DFT results

compound; space group; case; theory; result; experiment
TiAl2; P6/mmm; -; PET-OMat-S (machine-learned potential); volume 16.2 Å³ per atom; TiAl2 (Cmmm): volume 16.09 Å³/atom (diffraction)
MgZn4SeTe4; Imm2; +1.2% [001] uniaxial strain; DFT-LDA; "energy relative to the unstrained cell 0.502 meV/atom; uniaxial stress, positive in tension 0.509 GPa"; -